Calculated properties

Within DFT (PBEsol), tetragonal Zr4CN2 [No. 139] (uniaxially strained by +3% along [110]) is found to have a volume of 14.0 Å3/atom.
cubic iron (Fe) [No. 225] ((001) biaxial strain, ε = +0.8%) was studied in EAM (force field), where its strain energy E_s equals 0.370 meV atom⁻¹ and its mean in-plane stress σ_∥ (positive = tensile) equals 0.586 GPa.
Within DFT-LDA, rock-salt ZrN [Fm-3m] (+2% biaxial strain in the (001) plane) is found to have a volume of 12.0 Å3/atom. Measurements on unstrained ZrN (Fm-3m) find a volume of 11.99 Å³/atom (diffraction).
Within DFT (PBEsol), AlSb [F-43m] is found to have a lattice constant a of 6.155 Å, a mass per unit volume of 4.236 g/cm3, an average distance from each atom to its closest neighbor of 2.665 Å, a smallest first-neighbour distance of antimony of 2.665 Å and a distance from Sb to its farthest first-shell neighbor of 2.665 Å. In experiments on it, a = 6.14 Å (zincblende, 298 K) and the density is 4.26 g/cm³ (300 K).
Within SevenNet-0 (machine-learned potential), tetragonal BSbO4 [No. 141] is found to have an E_form of -1.73 eV atom⁻¹.
Within MACE-MPA-0 (machine-learned potential), hexagonal lutetium disilicide (+1.5% equibiaxial strain in (0001), other strain components zero) (remark: without LO-TO splitting) is found to have an ω_max(Γ) of 394 cm^-1.
tetragonal LuNaSSe [No. 109] (uniaxially strained by +1% along [110]) was studied in DFT (PBE), where its volume equals 23.1 Å3/atom.
Within revPBE, beta-Ag2Te [P21/c] (+1.6% biaxial strain in the (010) plane) (remark: doubtful) is found to have a N(E) within ~0.4 eV of E_F of 0.075 states/eV per atom.
Within DFT (PBE), Co5Cu3 [Fmm2] is found to have a magnetic moment of 1.01 μ_B/atom.
Within PBE+D3(BJ), trigonal ordered GaTe0.125Se0.875 [No. 156] ((0001) biaxial strain, ε = -1.6%) is found to have a strain perpendicular to the (0001) plane of 0.955 %.
Within DFT (PBE), 2H-AgInO2 [P63/mmc] is found to have a mass per unit volume of 6.892 g/cm3, an average distance from each atom to its closest neighbor of 2.127 Å, a lattice constant a of 3.338 Å, a unit-cell parameter c of 12.72 Å and an average nearest-neighbor distance at the 6-coordinate In site of 2.209 Å.
Within r²SCAN+rVV10, wurtzite magnesium telluride [No. 186] (uniaxially strained by +1% along [1-100]) is found to have a m_h* (harmonic average over directions) of 0.500 mₑ, a strain energy E_s of 0.375 meV atom⁻¹ and an applied uniaxial stress (σ > 0 for tension) of 0.369 GPa.
beta-hafnium nitride chloride ((0001) biaxial strain, ε = +2.4%) was studied in PBE+D3(BJ), where its strain energy E_s equals 14.47 meV atom⁻¹ and its mean in-plane stress σ_∥ (positive = tensile) equals 5.445 GPa.
Y3Al2InN6 [P31m] was studied in PET-OMat-S (machine-learned potential), where its bulk modulus K equals 122 GPa.
Within GW (G0W0 from PBE), w-boron arsenide is found to have a calculated smallest direct gap of 2.845 eV. In the lab, BAs (zinc blende, F-43m) shows a smallest direct gap of 4.12 eV (300 K, spectroscopic ellipsometry).
Ag2AlGaTe4 [I-4] was studied in r2SCAN meta-GGA, where its electron band mass equals 0.11 mₑ.